DFT results

| compound | symmetry | case | theory | remark | result | experiment |
|---|---|---|---|---|---|---|
| orthorhombic TiIrPtCo | Pmmm | - | HSE06 hybrid DFT | - | S-wave velocity of the polycrystalline material 3.385 km s⁻¹; Debye temperature Θ_D from the average sound velocity 470.9 K | - |
| trigonal MgYIr2Ga2 | P-3m1 | - | DFT (PBEsol) | - | average DOS within approximately ±0.2 eV of the Fermi level 0.298 states/eV per atom; Voigt–Reuss–Hill shear modulus 58.39 GPa; E_VRH 150.5 GPa; elastic stiffness coefficient c11 247.6 GPa; elastic stiffness coefficient c12 105.9 GPa; elastic stiffness coefficient c13 74.47 GPa | - |
| pyrochlore Lu2V2O7 | - | +2.4% strain applied along the [110] axis | r2SCAN+D3(BJ) | - | average DOS within approximately ±0.4 eV of the Fermi level 0.208 states/eV per atom; near-E_F spin polarization 99.96 %; maximum local spin moment 0.885 Bohr magnetons; energy relative to the unstrained structure 4.542 meV/atom; axial stress under uniaxial loading (tensile positive) 5.471 GPa | unstrained Lu2V2O7 (Fd-3m): ordered moment 0.97 μB (powder, for V, 5 K, SQUID saturation moment per V) |
| hexagonal MgZn2S3 | P6_3mc | - | PET-OMat-S+D3(BJ) (machine-learned potential) | - | volume per atom 20 Å³/atom | - |
| tetragonal La3ZnCd2 | P4/mmm | - | r2SCAN meta-GGA | - | computed band gap 0.0 eV | - |
| L12 TiIr3 | Pm-3m | +1% biaxial strain in the (001) plane | HSE06 hybrid DFT | - | average DOS within approximately ±0.2 eV of the Fermi level 0.499 states/eV per atom; average Fermi velocity 5.636 10⁵ m/s; energy relative to the unstrained structure 4.721 meV/atom; mean biaxial stress (tension positive) 5.340 GPa | - |
| monoclinic MgPb2SnS4 | C2/m | lattice fixed to that of MgPb2SnSe4 | DFT-LDA | - | computed minimum direct energy gap 0.774 eV | - |
| Cd5HgSe4Te2 | P3m1 | - | r2SCAN meta-GGA | without LO-TO splitting | maximum zone-center phonon frequency (no LO-TO splitting) 193 1/cm | - |
| orthorhombic ScHf2N | Cmmm | - | DFT-LDA | - | average DOS within approximately ±0.2 eV of the Fermi level 0.665 states/eV per atom; average Fermi velocity 3.800 10⁵ m/s | - |
| cubic TiAuAl | F-43m | - | MS2 | doubtful | hole effective mass (harmonic mean over directions) 1.666 m_0 | - |
| monoclinic In2Ga2AlAs2Sb3 | Cm | - | DFT (PBEsol) | - | bulk elastic modulus 53 GPa | - |
| trigonal Na2YScS4 | P-3m1 | - | MS-PBEl | - | electron effective mass 0.73 m_0 | - |